Calculated properties

Compound	Symmetry	System	experiment	Method	Remark	Result
SrZn2O3	No. 71	-	-	rigid-ion Morse (force field)	-	lowest ω_opt(Γ) (< 0 if imaginary) 99.01 cm-1
Mg2Sc2O5	No. 194	-	-	SCAN	-	theoretical min. direct gap 3.897 eV
V2CrTe6	C2/m	-	-	rev-vdW-DF2	doubtful	theoretical band-gap energy 0.00 eV
KAgF2	No. 51	-	-	PBEsol	-	mean atomic volume 16.1 A^3/atom
In3GaTe4	No. 47	uniaxial strain ∥ [010]: -2.4%, transverse dimensions constant	-	r2SCAN	-	near-Fermi-level density of states (DOS, window half-width ≈ 0.2 eV) 0.408 states/eV per atom; energy relative to the unstrained structure 4.975 meV atom⁻¹; uniaxial stress σ (positive in tension) -2.397 GPa
LaNiSb	No. 194	(10-10) biaxial strain, ε = +2.4%	-	r2SCAN	-	mean atomic volume 24.3 A^3/atom
pyrite TiO2	-	-	TiO2 (anatase, I41/amd): refractive index 2.55 (visible)	evGW@r2SCAN	-	threshold energy for strong absorption (10 per micrometer) 3.761 eV; R(589 nm) 22.50 %; index of refraction at 589 nm 2.805; optical extinction coefficient at a wavelength of 589 nm 0.000; index of refraction at 193 nm 1.959; optical extinction coefficient at a wavelength of 193 nm 1.283
In6Te2S	No. 12	-	-	PBEsol	-	mean atomic volume 28.2 A^3/atom
skippenite (Bi2Se2Te)	-	(11-20) biaxial strain, ε = +4.5%	unstrained Bi2Se2Te (alloy, R-3m): band gap 0.25 eV (ARPES at 10-80 K)	DD-r2SCANH	-	theoretical band-gap energy 1.19 eV
ZrV2C	Cmcm	+1.2% biaxial strain in the (010) plane	-	PET-OMat-S (machine-learned potential)	-	energy relative to the unstrained structure 3.860 meV atom⁻¹; average in-plane stress (tensile positive) 4.012 GPa
MgKCl3	R-3	-	-	B3LYP	-	theoretical min. direct gap 6.989 eV
Sn4Ta4TeSe3	No. 107	(001) biaxial strain, ε = +2%	-	TASK	-	near-Fermi-level density of states (DOS, window half-width ≈ 0.4 eV) 0.342 states/eV per atom
Nb3Ti2Mo2	No. 166	-	-	r2SCAN	-	bulk modulus B_0 174 GPa
CrPt12Sn3	No. 123	-	-	optPBE-vdW	-	near-Fermi-level density of states (DOS, window half-width ≈ 0.4 eV) 0.656 states/eV per atom; spin polarization near the Fermi level 40.21 %; max. atomic spin moment m_s 2.766 Bohr magnetons
Pt2CuZn	No. 139	-	-	WC	-	E_form -0.37 eV per atom
RbClF	No. 139	-	-	HSE06	-	average electron effective mass 1.55 mₑ
Pt2P	P4/mmm	-	-	HSE12s	-	theoretical band-gap energy 0.00 eV
Co4CdIn3	P4/mmm	-	-	HSE06	without LO-TO splitting	top zone-centre optical mode 219 cm-1
BaHfP2	No. 166	-	-	PET-OMat-S (machine-learned potential)	-	bulk modulus B_0 74 GPa
FeSiO3	No. 51	-	-	vdW-DF-C09	-	net magnetic moment μ 0.80 μ_B/atom
PbMgSnS3	P3m1	-	-	HSE06	-	theoretical band-gap energy 0.49 eV
Sr2HgPBi	No. 11	-	-	HISS	-	average electron effective mass 0.06 mₑ
CrFe5Al2	No. 139	ε_[001] = -2.4%, uniaxial	-	MS1	-	net magnetic moment μ 0.54 μ_B/atom
CrSbF6	No. 148	-	-	r2SCAN	-	theoretical band-gap energy 2.59 eV